First-principles data

Formula, Space group, Case, Theory, Remark, Computed bandgap [eV], observed
Pd3PtZn2, P4/mmm, -, HSEsol, -, 0.00, -
TaCu2Al, P4/mmm, "(110) slab, 10.1 Å thick", HSE, -, 0.00, -
Ru4Bi7Pb, Cm, -, PBEsol+DMFT, -, 0.00, -
Mn2SSe2, R-3m, -, r2SCAN+rVV10, -, 0.00, -
BaV2O6, P21/c, -, HSEsol, -, 3.57, -
wolframite-type GaTaO4, P2/c, "(010) surface, 11.2 Å film", SOGGA, -, 3.17, "bulk GaTaO4 (P2/c): band gap = 4.61 eV (powder, diffuse reflectance)"
CaMgCu, P2_1/c, "(010) slab, 8.5 Å thick", GGA-PBEsol, -, 0.00, -
ZrPt2S2Se4, Cm, -, r2SCAN+rVV10, -, 0.84, -
CrAsTe, P2_13, "(001) slab, 6.3 Å thick", PBEsol+DMFT, -, 0.00, -
Pt3Ni5, R3m, -, GGA-PBEsol, -, 0.00, -
MgInBi, F-43m, "(110) slab, 12.4 Å thick", HSE, -, 0.00, -
ScRu2Ga2, P4/mbm, "(100) slab, 14.1 Å thick", HSE, -, 0.00, -
Pd4NiAl5, P4/mmm, "(110) slab, 8.5 Å thick", BEEF-vdW, -, 0.00, -
MnFe2Pt, I4/mmm, "(100) slab, 7.2 Å thick", PBEsol+DMFT, not the ground state, 0.00, -
Y2InGaAl3N7, Cm, -, mBJ, -, 2.84, -
Ir2Rh, Immm, "(001) surface, 16.2 Å film", LDA, -, 0.00, -
TiW2, I4/mmm, "(100) surface, 11.0 Å film", LDA, -, 0.00, -
LiScPdGe, F-43m, -, HSEsol, -, 0.80, -
YIr2GaSi, P4/nmm, -, HSE12s, -, 0.00, -
Ti3Te, Pm-3n, -, HSE, -, 0.00, -
Li3LaAs2, P-3m1, "(10-10) surface, 18.7 Å film", r2SCAN+D3(BJ), -, 0.57, -
Y3Rh2Au3, P-62m, -, HSE, -, 0.00, -
Au5Cu, P4/mmm, -, HISS, -, 0.00, -
Nb3Mo2Ru, Cmmm, "(010) slab, 20.2 Å thick", HISS, -, 0.00, -
HfN (hafnium nitride), -, "slab cut parallel to the (11-20) plane, thickness ≈ 8 Å", HSE, -, 0.00, -
CoPdAs6, C2/m, "(110) surface, 8.9 Å film", GGA-PBEsol, -, 0.00, -
HfSiO4 (hafnium silicate), I4_1md, -, HSE06@PBE, -, 5.29, HfSiO4 (amorphous): band gap = 6.0 eV
Nb2MoSe6, C2/m, -, v2-sregTM, -, 0.00, -
AgAuSnTiTe4, C2, -, r2SCAN+D3(BJ), doubtful: the gap is so narrow that the bands may be crossed or inverted, 0.10, -
V2CGe MAX phase, -, "(11-20) slab, 7.4 Å thick", GAM, -, 0.00, "bulk V2CGe (MAX phase, P63/mmc): band gap = 0 eV (a metal, no gap)"
Ga2Al2As3Sb, Cmm2, -, HSE, -, 1.18, -
NdPtIn, P-62m, -, HSE, -, 0.00, -